Calculated properties

| compound | space group | case | theory | result | experiment |
|---|---|---|---|---|---|
| Mg₃Tm | Pm-3m | (111) surface, 5.4 Å thick | MACE-MPA-0 (machine-learned potential) | surface energy γ 0.74 J/m² | - |
| InSb | - | film with its surfaces parallel to the (100) planes, ~12 Å thick, outermost Sb replaced by N | PBEsol | mean nearest-neighbour distance 2.540 Å; vertical height h between the lowest and highest atoms 7.146 Å; dNN between a substituted site and the rest of the film 2.041 Å | - |
| CoNi₃ | Cmmm | neutral nickel antisite on the cobalt site (Ni_Co), 32-atom cell, Co-rich growth conditions | r2SCAN | formation energy -0.01 eV | - |
| MgZn₄O₅ | I-4 | (100) surface, 7.2 Å thick | PBEsol | calculated band gap Eg 1.31 eV | Mg0.2Zn0.8O (wurtzite, P63mc): band gap 3.58 eV (film, 300 K, UV-Vis transmittance and reflectance) |
| tetragonal WSi₂ | I4/mmm | (001) surface, 3.9 Å thick | rev-vdW-DF2 | workfunction 4.63 eV | WSi2 (I4/mmm): work function 4.7 eV (approximate mid-value of reported values) |
| zircon-type LaPO₄ | - | - | PBEsol | density ρ 4.766 g/cm3; mean nearest-neighbour distance 1.703 Å; unit cell dimension a 7.200 Å; lattice constant c 6.289 Å; mean bond length at the La site for 8-fold coordination 2.482 Å | LaPO4 (monazite, P21/c): density 5.08 g/cm³ (calculated from cell) |
| InAlN₂ | Pmn2₁ | - | PET-OMAD-S (machine-learned potential) | V/N 12.7 Å^3/atom | - |
| HfTi₂N₃ | P-3m1 | neutral hafnium vacancy defect (v_Hf), 24-site supercell | r2SCAN | mean outward relaxation of the nearest neighbours around the defect 0.081 Å; maximum displacement of a host atom from its unrelaxed position 0.108 Å | - |
| MnO | R-3m | +4.5% biaxial strain in the (0001) plane | r2SCAN+rVV10 | maximum atom-resolved spin moment 4.220 μ_B | unstrained MnO (R-3m): ordered moment 4.61 μB (for Mn, 2 K, neutron powder diffraction) |
| MgZnO2 | P3m1 | Cu substituting for Zn, 1 in 9 | HSE06 | calculated ε(lowest unoccupied) − ε(highest occupied) 2.772 eV; net spin magnetization integrated over the cell 1 μ_B; maximum atom-resolved spin moment 0.789 μ_B | - |
| GeSe₂ | P-3m1 | chromium incorporated on the germanium sublattice (Cr_Ge), 1 in every 9 substituted | rev-vdW-DF2 | substitutional energy -0.94 eV | - |
| Hf2GeSiO8 | I-4 | - | TASK | calculated band gap Eg 6.01 eV | - |
| Cd₂HgSeTe₂ | P3m1 | (11-20) surface, 6.8 Å thick | HSE06 | electron affinity (EA) 3.96 eV | - |
| Cu | - | film with its surfaces parallel to the (111) planes, ~10 Å thick, outermost Cu replaced by Ni | LDA | D(E) averaged from about 0.2 eV below to about 0.2 eV above EF 0.999 states/eV per atom | - |
| InGaAl2N4 | P-42m | neutral In vacancy, 64-atom cell | PBEsol | net spin magnetization integrated over the cell 3 μ_B; maximum atom-resolved spin moment 0.451 μ_B | - |
| SnGeSiN₄ | P2₁/m | (010) surface, 7.9 Å thick | r2SCAN+D3(BJ) | calculated band gap Eg 0.47 eV | - |